* TaMo3S5Se3 in P3m1: rev-vdW-DF2 unit-cell parameter a 3.255 Å, lattice constant c 25.06 Å
* ordered Zr0.5Ti0.5Si2 in F222: PBEsol unit-cell parameter a 4.920 Å, lattice parameter b 8.409 Å, lattice constant c 8.747 Å
* Pr in Fm-3m: PBEsol unit-cell parameter a 4.494 Å, ρ_calc 10.31 g cm⁻³, nearest-neighbor distance averaged over all atoms 3.178 Å, min. internuclear distance 3.178 Å; vs experiment: Pr (ABAC hexagonal, P63/mmc): density = 6.77 g/cm³ (298 K)
* LiAuAsCl in Pmmn: PBEsol unit-cell parameter a 4.757 Å, lattice parameter b 4.761 Å, lattice constant c 6.958 Å, ρ_calc 6.623 g cm⁻³, nearest-neighbor distance averaged over all atoms 2.478 Å, min. internuclear distance 2.408 Å
* Bi3Se4 in R-3m: PBE+D3(BJ) unit-cell parameter a 4.322 Å, lattice constant c 36.76 Å; vs experiment: a = 4.23, c = 40.5 Å (rhombohedral, related to tetradymite, hexagonal axes, electron diffraction)
* Lu2TaNbO8 in P2: r2SCAN unit-cell parameter a 5.064 Å, lattice parameter b 5.388 Å, lattice constant c 5.253 Å
* TaWMoN3 in P3m1: PBE unit-cell parameter a 2.906 Å, lattice constant c 8.633 Å
* RbVCl3 in P6_3/mmc: PBE unit-cell parameter a 7.143 Å, lattice constant c 6.241 Å; vs experiment: a = 7.051, c = 5.985 Å (diffraction)
* α-quartz beryllium fluoride: PBE unit-cell parameter a 4.845 Å, lattice constant c 5.299 Å; vs experiment: a = 4.733, c = 5.179 Å (α-quartz type)
* BaSnS2 in P2_1/c: r2SCAN unit-cell parameter a 6.142 Å, lattice parameter b 12.30 Å, lattice constant c 6.303 Å, ρ_calc 4.495 g cm⁻³, nearest-neighbor distance averaged over all atoms 2.707 Å, β angle of the conventional unit cell 96.49 deg; vs experiment: a = 6.092, b = 12.162, c = 6.246 Å (monoclinic, P21/c setting, powder XRD, on the paper's own axes), density = 4.6298 g/cm³ (monoclinic, X-ray density)
* ordered Sc0.5Al0.5N in R-3m, substitutional O on the N site, substituted fraction x = 1/14: PBE unit-cell parameter a 3.047 Å, lattice constant c 14.87 Å, mean dopant-site bond length (CN = 6) 2.211 Å, relative change in volume per atom -0.323 %
* W3MoO12 in Cm: r2SCAN unit-cell parameter a 10.73 Å, lattice parameter b 10.74 Å, lattice constant c 3.903 Å, β angle of the conventional unit cell 90.03 deg